ordered Hf0.4Zr0.6O2 [No. 139], +1.5% biaxial strain parallel to (001) by DFT (PBE) → volume 11.3 Å³ per atom
Al1 As1 Ga1 P1 [No. 25], at p = 4.5 GPa by DFT (PBEsol) → lattice constant a 3.865 Å, lattice constant b 3.869 Å, lattice constant c 5.464 Å, density 4.117 g/cm³, mean distance to the nearest neighbour 2.353 Å, shortest distance from P to its first shell of neighbours 2.338 Å
Al1 Bi2 Fe1 O6 [No. 146], uniaxially strained by +1% along [0001] by LDA+U → net magnetic moment 0.50 μB per atom
Ag1 Ba1 Na1 Se4 Sn1 [No. 5], at p = 2 GPa by DFT (PBE) → mean electron effective mass 0.22 electron masses
Li2Pt [P6/mmm], on the lattice of Li2Zn by PET-OMat-S (machine-learned potential) → elastic constant C44 7.56 GPa, Poisson's ratio (Hill average) 0.312
Nb1 O10 Sb1 Ta2 [No. 38] by DFT (PBE) → computed band gap 2.80 eV
Al1 P2 Sb1 [No. 8] by r2SCAN+rVV10 → volume 23.7 Å³ per atom
Ge2 N4 Si1 [No. 11], at p = 8 GPa by DFT (PBEsol) → longest distance from N to its first shell of neighbours 1.835 Å, change in volume -3.574 %
BaLaGaO4 [I4mm], +3% uniaxial strain along [001] by DFT (PBE) → energy relative to the unstrained cell -0.647 meV/atom
Bi2 Cu2 In1 Pd2 Sn1 [No. 156] by r2SCAN+rVV10 → computed band gap 0.00 eV
BaMoO3 [Pm-3m], at 20 GPa by WC → volume 12.0 Å³ per atom
ordered CuBr0.5I0.5 [No. 160] by GFN1-xTB (tight binding) → bulk modulus 51 GPa
Au1 Hg1 [No. 194], lattice fixed to that of AuSn by DFT (PBEsol) → density of states within about 0.2 eV of the Fermi level 0.243 states/eV per atom, mean Fermi velocity 11.47 10⁵ m/s
TiTaRu2 [P4/mmm], +1% biaxial strain in the (001) plane by DFT (r2SCAN) (remark: doubtful: the average over energy may be far from the value at the Fermi level itself, and can even change the other way) → density of states within about 0.2 eV of the Fermi level 0.747 states/eV per atom
CdBr2, sheet by HSE06@PBE → ionization potential 8.04 eV
Pt1 Si1 Ti1 [No. 62] by DFT (PBEsol) → lattice constant a 6.303 Å, lattice constant b 3.778 Å, lattice constant c 7.327 Å, density 10.32 g/cm³, mean distance to the nearest neighbour 2.463 Å [expt.: a = 6.336, b = 3.802, c = 7.337 Å (powder XRD, on the paper's own axes)]
Ga1 N2 Y1 [No. 156] by DFT (PBEsol) → static dielectric constant 13.6
PbFeCO4 [Cmce] by PBE+U → volume 13.5 Å³ per atom
ordered Sc0.75In0.25N [No. 166] by DFT (PBE) → volume 11.9 Å³ per atom
rock salt PbTe by DFT (r2SCAN) → bulk modulus 44 GPa [expt.: bulk modulus 40.85 GPa (rock salt, single crystal, from stiffness constants)]
YSn3 [Fm-3m] by DFT (r2SCAN) → lowest optical phonon at the zone centre (negative if imaginary) 62.59 cm⁻¹
H1 Li1 Nb2 O6 [No. 146] by SevenNet-0 (machine-learned potential) (remark: without LO-TO splitting) → highest zone-center phonon frequency 1311 cm⁻¹
Si5 Sn1 [No. 44], at p = 1 GPa by GFN1-xTB (tight binding) (remark: without LO-TO splitting) → highest zone-center phonon frequency 489 cm⁻¹
A-La2O3, -2% biaxial strain parallel to (0001) by GW (G₀W₀@PBE) (remark: doubtful: the step to a band edge, which was taken from another method's bands, may not hold here) → computed smallest direct gap 5.334 eV [expt.: La2O3 (C-form, Ia-3): optical gap 5.6 eV (film, onset of strong absorption, UV absorption edge)]
Bi1 In1 Pd4 [No. 187] by PET-OMat-S (machine-learned potential) (remark: without LO-TO splitting) → highest zone-center phonon frequency 172 cm⁻¹
Ag2AlGaSe4 [I-4] by PBE0@PBE → computed smallest direct gap 2.301 eV
Bi1 Co1 Ti1 [No. 216], lattice fixed to that of ZrCoBi by DFT (r2SCAN) (remark: doubtful) → mean distance to the nearest neighbour 2.678 Å, mean distance from the Ti site to its 4 nearest neighbours 2.678 Å
Fe1 N2 Pb2 [No. 139] by DFT-LDA → density of states within about 0.2 eV of the Fermi level 0.657 states/eV per atom, spin polarisation near the Fermi level -25.83 %, largest spin moment on one atom 2.735 μB
Mo3 O12 Te1 [No. 6] by rev-vdW-DF2 → mean distance from the Te site to its 5 nearest neighbours 1.947 Å
ordered AlAs0.5Sb0.5 [No. 156] by HSEsol → computed smallest direct gap 0.966 eV
ScSbSe2Te, sheet, +0.5% biaxial strain in its plane by MACE-MPA-0 (machine-learned potential) → energy relative to the unstrained cell 0.383 meV/atom, mean in-plane stress, positive in tension 0.424 N/m
In1 Te1, 2D sheet by DFT (PBEsol) (remark: without LO-TO splitting) → highest zone-center phonon frequency 206 cm⁻¹